Simulation summary

Mg2TiGeO6 (space group R3), at 15 GPa | GGA-PBEsol | volume: 9.3 Å³/atom
trigonal Bi2Pt (space group #157) | GGA-PBE | unit cell dimension a: 6.689 Å | length of lattice vector c: 6.309 Å | density ρ: 12.49 g/cm^3 | average distance from each atom to its closest neighbor: 2.817 Å | minimum first-shell coordination distance d_min of Bi: 2.771 Å | maximum first-shell bond length around bismuth: 2.870 Å; vs lab value: a = 6.571, c = 6.171 Å (trigonal layered, noncentrosymmetric P31m, single crystal, single-crystal X-ray diffraction); Bi2Pt (pyrite, Pa-3): density 13.526 g/cm³ (298 K)
rock-salt NaF (space group Fm-3m), +1% biaxial strain in the (111) plane | GW (G0W0@PBE) | theoretical min. direct gap: 10.32 eV; vs lab value: unstrained NaF (Fm-3m): band gap 11.5 eV
trigonal K3OS2 (space group #143), (0001)-plane biaxial strain: -0.8% | GGA-PBE | volume: 26.9 Å³/atom
orthorhombic Cl2Cu2P2Pb (space group #42) | GGA-PBE | E_f: -0.25 eV per atom
monoclinic MnO6Zn5 (space group #8) | GGA-PBE (remark: not the ground state) | average DOS within approximately ±0.4 eV of the Fermi level: 0.061 states/eV per atom | spin polarization ratio near the Fermi energy: 69.42 % | max. atomic spin moment ms: 3.835 μB
rhombohedral CdO3Ti (space group #161) | PET-OMat-S (machine-learned potential) | volume: 11.8 Å³/atom; vs lab value: CdO3Ti (Pna21): volume 11.03 Å³/atom (diffraction)
cubic Ag4ClI3 (space group #221) | HSE | theoretical E_gap: 1.53 eV